Computed values

GGA-PBE gives Cd6S3TeSe2 (P31m) a lattice parameter a of 7.506 Å, a cell parameter along the c axis of 7.087 Å, a crystallographic density Dx of 5.072 g/cc, an average distance from each atom to its closest neighbor of 2.614 Å and a shortest interatomic distance d_min of 2.568 Å. LDA predicts that the V-Mn compound VMn (Pm-3m) has a lattice parameter a of 2.812 Å, a crystallographic density Dx of 7.907 g/cc, an average distance from each atom to its closest neighbor of 2.435 Å and a shortest interatomic distance d_min of 2.435 Å. In the lab, it shows a = 2.9 Å (diffraction). LDA gives AlGaAsSb (P3m1) (with -2% equibiaxial strain parallel to (0001) in the ordered crystal's frame) a lattice parameter a of 4.034 Å and a cell parameter along the c axis of 6.878 Å. GGA-PBE predicts that SnGe2Si3N8 (Pm) has a lattice parameter a of 7.858 Å, a lattice parameter b of 3.068 Å and a cell parameter along the c axis of 7.995 Å.